At the GGA-PBEsol level, Co8Fe4AlSi3 (space group No. 221) (-3% biaxial strain in the (001) plane) shows a density of states within about 0.4 eV of the Fermi level of 0.844 states/eV per atom, a spin polarisation near the Fermi level of -49.71 %, a largest spin moment on one atom of 2.657 μB, an energy relative to the unstrained cell of 10.70 meV/atom and a mean in-plane stress, positive in tension of -3.749 GPa.
According to SevenNet-0+D3(BJ) (machine-learned potential), Ti3Br2Cl4 (space group No. 156) has a formation energy of -1.51 eV per atom.
At the PET-OMat-S (machine-learned potential) level, Nd2MnRePb2 (space group P-4m2) (remark: without LO-TO splitting) shows a highest zone-center phonon of 193 cm⁻¹.
According to rVV10, carbon bisulfide (CS2) (space group No. 62) has a volume of 25.0 Å³ per atom.
At the GGA-PBEsol level, ordered CdS0.4Se0.2Te0.4 (space group No. 107) shows a density of states within about 0.2 eV of the Fermi level of 0.165 states/eV per atom.
According to PET-MAD-S 1.6 (machine-learned potential), KClF6 (space group No. 166) (+1.6% biaxial strain in the (11-20) plane) has a volume of 15.1 Å³ per atom.
According to r²SCAN, zircon-type lutetium vanadate (space group No. 141) (-0.5% uniaxial strain along [110]) has an electron effective mass of 1.18 electron masses.
According to PET-OMat-S (machine-learned potential), ZrTaCr2C4 (space group No. 166) has a volume of 10.4 Å³ per atom.
According to DFT-LDA, ordered Hf0.5Ti0.5ZrNiSi3 (space group No. 8) (remark: doubtful: it includes the strain energy of another functional's geometry) has a formation energy of -0.54 eV per atom.
Measurements on unstrained CdAl2Se4 (I-4) find a band gap of 3.08 eV (13 K, optical energy gap). According to GGA-PBEsol, defect chalcopyrite CdAl2Se4 (space group I-4) (+0.8% biaxial strain in the (001) plane) has a calculated band gap of 2.01 eV.
At the HSEsol level, BiNi2GaO6 (space group No. 146) shows a calculated band gap of 1.11 eV.
According to MS-PBEl, LaCuAl (space group No. 187) has a volume of 22.5 Å³ per atom.
According to mBJ, AsOFCl2 (space group P21/c) (at 2 GPa) has a calculated band gap of 4.58 eV.
As measured, EuSe2 (tetragonal, I4/mcm) has a saturation moment per atom of 2.333 μB (single crystal, in a saturating field, 2 K, isothermal magnetisation). According to OFR2, europium diselenide (EuSe2) (space group No. 71) has a magnetic moment of 2.00 μB per atom.
At the HSE06+D3(BJ) level, GaAlNBi (space group Pmn21) (+3.6% biaxial strain in the (010) plane) shows a density of states within about 0.2 eV of the Fermi level of 0.252 states/eV per atom.
According to PET-MAD-S 1.6 (machine-learned potential), Tl3GaAlSb5 (space group No. 44) has a shear modulus (Hill average) of 18.80 GPa, a Young's modulus (Hill average) of 49.33 GPa, a Poisson's ratio (Hill average) of 0.312, a longitudinal speed of sound in a polycrystal of 3.269 km/s, a transverse speed of sound in a polycrystal of 1.707 km/s and an elastic Debye temperature of 175.6 K.
According to r2SCAN+SOC, Ti4MoGeSi2 (space group No. 44) (+1.2% biaxial strain in the (001) plane) has a density of states within about 0.2 eV of the Fermi level of 0.577 states/eV per atom.
At the GGA-PBEsol level, Ag3PTe2S2 (space group No. 7) shows a calculated band gap of 0.69 eV.
According to PET-OMat-S (machine-learned potential), Ta2Nb2C5 (space group No. 8) (+2.4% biaxial strain in the (001) plane, other dimensions held) has an energy relative to the unstrained cell of 25.71 meV/atom and a mean in-plane stress, positive in tension of 13.39 GPa.
When PdTe (P63/mmc) is measured, the volume is 21.17 Å³/atom (diffraction). According to HSEsol, hexagonal palladium monotelluride has a volume of 20.7 Å³ per atom.
According to GGA-PBEsol, ordered PbS0.375Se0.5Te0.125 (space group No. 123) has a formation energy of -0.50 eV per atom.
According to GGA-PBEsol, HfRh5 (space group No. 65) (+1.5% biaxial strain in the (100) plane) has a calculated band gap of 0.00 eV.
At the HSE level, Cs3Ag2I (space group No. 123) (-1.5% uniaxial strain along [100]) shows a volume of 48.5 Å³ per atom.
At the r²SCAN level, Pb2NiF6 (space group No. 164) (on the lattice of Ba2NiF6) (remark: doubtful) shows a hole mass (harmonic mean over directions) of 8.511 m_e.